Computed values

Crystal	Space group	System	Theory	Volume [Å³/atom]	lab value
Ca5Cl2Br8	P4/n	-	r²SCAN+rVV10	27.0	-
WMoN2	P3m1	at a pressure of 4 GPa	revPBE	10.2	-
rock-salt ZrS	Fm-3m	-	PET-OMAD-S (machine-learned potential)	17.2	ZrS (P4/nmm): volume = 19.88 Å³/atom (diffraction)
cooperite (PtS)	-	-	r2SCAN meta-GGA	18.7	volume = 18.36 Å³/atom (diffraction)
Sr2NdV3O8	C2/m	-	PBE+U	13.5	-
In2GaN3	P3m1	-	DFT (PBEsol)	14.1	-
Zn3Cu5O8	P4mm	-	PBE+D3(BJ)	12.2	-
In2AlAs2Sb	Imm2	-1% uniaxial strain along [001]	DFT-LDA	27.7	-